compound	space group	system	theory	remark	result	observed
InS<sub>2</sub>Ta	R3m, rhombohedral	-	r2SCAN	-	average volume per atom 21 Å³ per atom	-
CsGeRbSe<sub>3</sub>	C2/m, monoclinic	temperature: 300	Boltzmann equation in PET-MAD, on a structure that the potential relaxed and DFT didn't	-	proportion of lattice thermal conductivity due to interband phonon tunnelling at 300 K (Boltzmann transport, machine-learned interatomic potential) 29 %; MLIP-BTE ratio of four-phonon to total scattering for heat-conducting modes at T = 300 K 19 %; κ-weighted median phonon MFP (MLIP, BTE, 300 K) 5.7 nm	-
AsOYZn	R-3m, rhombohedral	-	r2SCAN	-	bulk elastic modulus 98 GPa	-
H<sub>8</sub>Mg<sub>2</sub>RuSr	P-3m1, trigonal	-	r2SCAN	-	density 3.33 g/cm³; signed distance to the hull of all other phases (positive above) -19 meV per atom; cohesive energy 3.02 eV/atom	-
Nb<sub>4</sub>Sb<sub>2</sub>Te<sub>2</sub>Ti	C2/m, monoclinic	-	r2SCAN+rVV10	-	magnetic moment per atom 0.0 μB per atom	-
SmCrO3	Pnma	-	r2SCAN	4f moments left out	maximum on-site magnetic moment 2.34 μ_B; saturation magnetisation μ_0M_s 0.00 T; energy by which FM order is favored over the best competing order -48 meV per magnetic atom	-
KCu2S2	I4/mmm	-	PBEsol, for its lowest face	-	surface energy 0.33 J/m2; Φ 2.00 eV	-
Hf<sub>2</sub>S<sub>3</sub>Zr<sub>3</sub>	P-6m2, hexagonal	-	r2SCAN	-	average volume per atom 19 Å³ per atom	-
BaSr	Pm-3m, cubic	-	r2SCAN with the coupling to phonons	-	electronic specific heat coefficient γ calculated with r2SCAN 7.12 mJ/(mol K²)	-
Sn	Fm-3m	-	r2SCAN+rVV10	-	average volume per atom 27 Å³ per atom	Sn (I41/amd): volume 27.05 Å³/atom (diffraction)
TlGe3TeI5	P3m1	-	HSE06	-	calculated smallest direct band-gap energy E<sub>g</sub>,dir 0.81 eV	-
In<sub>4</sub>SSe<sub>3</sub>	R3m, rhombohedral	-	r2SCAN+rVV10	-	magnetic moment per atom 0.0 μB per atom	-
CaLaTl<sub>2</sub>	Fm-3m, cubic	-	PBE	-	enthalpy of formation -0.4 eV/atom	-
NaScS2	I41/amd	temperature: 300, bands: hse06, carriers: holes, doping: 19	strained cells' levels (r2SCAN, without spin-orbit coupling)	-	DP constant for holes 0.8 eV	-
Al<sub>2</sub>BaPd<sub>2</sub>	I4/mmm, tetragonal	-	r2SCAN	-	solar-weighted absorptance of a planar surface 31 %; negative of the ratio of the real to the imaginary part of the permittivity at 633 nm 1.26; R(633 nm) 73 %; visible light transmittance of a film 10 nm thick 51 %; difference in %R between polarizations (λ = 633 nm) 8 points; second-largest principal plasma energy ħω_p as a fraction of the largest 1	-
I<sub>2</sub>Te<sub>2</sub>Zn<sub>3</sub>	P-4m2, tetragonal	-	r2SCAN+D4	-	splitting between the spin-up and spin-down valence band maxima 0.00 eV	-
Bi<sub>2</sub>O<sub>5</sub>Rb<sub>4</sub>	P2<sub>1</sub>/m, monoclinic	-	DD-r2SCANH with spin-orbit coupling	-	calculated electronic band gap 4.4 eV	-
chalcopyrite As<sub>2</sub>CdSi	-	-	a calculation of effective masses (r2SCAN on HSE06's structure, without spin-orbit coupling)	-	splitting between the spin-up and spin-down valence band maxima 0.00 eV; r2SCAN mean effective mass m* of the heavier carrier type 0.30 m_0	-
F<sub>9</sub>Rb<sub>2</sub>Sn<sub>3</sub>Tl	Amm2, orthorhombic	-	r2SCAN	-	average volume per atom 22 Å³ per atom	-
Li3LuF6	R3	-	HSE06	-	calculated electronic band gap 9.8 eV	-
chalcopyrite-type P<sub>2</sub>SiZn	-	-	HSE06	-	calculated smallest direct band-gap energy E<sub>g</sub>,dir 1.97 eV	smallest direct gap 2.96 eV (298 K)
AlB2-type B<sub>2</sub>Sc	-	-	PBEsol, at 300 K with vibrations	-	PBEsol volume at 300 K including vibrational effects 9.94 Å³ per atom	volume 10.08 Å³/atom (diffraction)
As<sub>2</sub>Ni<sub>2</sub>Tb	I4/mmm, tetragonal	-	r2SCAN	-	enthalpy of formation -0.8 eV/atom	-
MgBe2As2	P-3m1	-	an independent-particle absorption spectrum (r2SCAN, shifted to HSE06's gap)	-	independent-particle electronic dielectric constant 9.32; long-wavelength birefringence in the independent-particle approximation 0.071; static refractive index in the independent-particle approximation 3.05; variation of the optical absorption onset with polarisation 0.29 eV; calculated blueshift of the optical absorption onset from the electronic band gap 2.41 eV	-
TaI3F6	P1	-	r2SCAN+rVV10	-	magnetic moment per atom 0.0 μB per atom	-
CrGeInS<sub>4</sub>	P2/m, monoclinic	-	r2SCAN	-	magnetic moment per atom 0.0 μB per atom	-
As<sub>2</sub>Mg<sub>2</sub>Sr	P-3m1, trigonal	-	r2SCAN+rVV10	-	average volume per atom 25 Å³ per atom	-
CeCuMgNi<sub>3</sub>	R3m, rhombohedral	-	r2SCAN	-	enthalpy of formation -0.3 eV/atom	-
BLiPd<sub>2</sub>	R3m, rhombohedral	-	r2SCAN	-	enthalpy of formation -0.2 eV/atom	-
O<sub>4</sub>SnTi	I4<sub>1</sub>md, tetragonal	-	r2SCAN, of the electrons alone, at long wavelengths	-	refractive index n 2.316; birefringence 0.152	-
AgSeTl	F-43m, cubic	-	r2SCAN	-	high-frequency relative permittivity 23.84	-
Ba<sub>2</sub>F<sub>2</sub>Mn<sub>2</sub>OSe<sub>2</sub>	I4/mmm, tetragonal	-	r2SCAN	-	m*<sub>DOS</sub>,e 1.17 m_0; smallest principal value of the conduction-band effective mass tensor 0.73 m_0; heaviest principal electron mass 8.54 m_0; energy separation to the next conduction band at the CBM 0.07 eV; valence-band DOS effective mass 5.77 m_0; effective hole mass m<sub>h</sub>* along the direction of smallest mass 1.68 m_0	-